Calculations on cubic Ge₃Si₅ [P-43m] with GFN1-xTB (tight binding) yield a volume of 22.8 Å³ per atom. With HSE, we obtain for rhombohedral VMo₂CrO₆ [R3] (at 4 GPa) a volume of 9.5 Å³ per atom. Calculations on PtN2O2 [R-3m] (at 3 GPa) with SevenNet-l3i5+D3(BJ) (machine-learned potential) yield a volume of 14.2 Å³ per atom. Calculations on tetragonal SrCa₂Ga₃ [P4/mmm] with GGA-PBEsol yield a volume of 25.0 Å³ per atom. With HISS+SOC, we obtain for tetragonal CaAuPdGe₂ [I-4m2] a volume of 19.4 Å³ per atom. Calculations on ScZrN2 [P4/mmm] (-0.5% uniaxial strain along [110]) with r²SCAN yield a volume of 11.7 Å³ per atom. With MACE-MPA-0 (machine-learned potential), we obtain for monoclinic BaBeSnO₄ [Cm] a volume of 16.5 Å³ per atom. With DFT-LDA, we obtain for Ca3NP [P63/mmc] a volume of 20.1 Å³ per atom. In the lab, Ca3NP (Pm-3m) shows a volume of 21.16 Å³/atom (diffraction). With PET-OMAD-S (machine-learned potential), we obtain for rhombohedral PtNiSi₄ [R-3m] a volume of 14.5 Å³ per atom. With PET-OMAD-S (machine-learned potential), we obtain for orthorhombic Hf₂Nb₂CN₃ [Pmmm] a volume of 11.1 Å³ per atom. With r²SCAN, we obtain for IrAgCu3 [Cm] (+1.2% biaxial strain in the (001) plane) a volume of 13.5 Å³ per atom. Calculations on tetragonal Na₃LiSe₂ [P-4m2] with SevenNet-l3i5+D3(BJ) (machine-learned potential) yield a volume of 23.3 Å³ per atom. Calculations on orthorhombic Ti₄N₃O [Cmmm] with AM05 yield a volume of 9.4 Å³ per atom. Calculations on tetragonal ScHfO [P4/nmm] with r2SCAN+rVV10 yield a volume of 14.7 Å³ per atom. With r²SCAN, we obtain for tetragonal AgPN₂ [I-42d] (at 12 GPa) a volume of 10.5 Å³ per atom. With r2SCAN+rVV10, we obtain for rhombohedral In₅P₂As₃ [R3m] a volume of 27.0 Å³ per atom. With HSE, we obtain for AlB3P2Sb2 [Cmm2] a volume of 16.9 Å³ per atom. With HSEsol, we obtain for hexagonal Ta₄Al₃ [P6/mmm] a volume of 16.2 Å³ per atom. With r2SCAN+D3(BJ), we obtain for 2H-tungsten(IV) selenide (+1.5% uniaxial strain along [11-20]) a volume of 20.7 Å³ per atom. In the lab, unstrained WSe2 (P63/mmc) shows a volume of 20.26 Å³/atom (diffraction). Calculations on monoclinic MgMoSe₄ [P2/c] with vdW-DF2 yield a volume of 25.8 Å³ per atom. Calculations on VMg3Se4 [P-43m] with PET-OMat-S (machine-learned potential) yield a volume of 29.1 Å³ per atom. Calculations on zinc-blende indium monophosphide with GFN1-xTB (tight binding) yield a volume of 26.7 Å³ per atom. Experiment gives InP (F-43m) a volume of 25.41 Å³/atom (diffraction). Calculations on orthorhombic disilver sulfide (Ag₂S) [P2₁2₁2₁] with r2SCAN+D3(BJ)-ATM yield a volume of 18.0 Å³ per atom. In the lab, Ag2S (P21/c) shows a volume of 18.95 Å³/atom (diffraction). Calculations on hexagonal Ti₆Se₅O [P-62m] with HSE yield a volume of 15.6 Å³ per atom.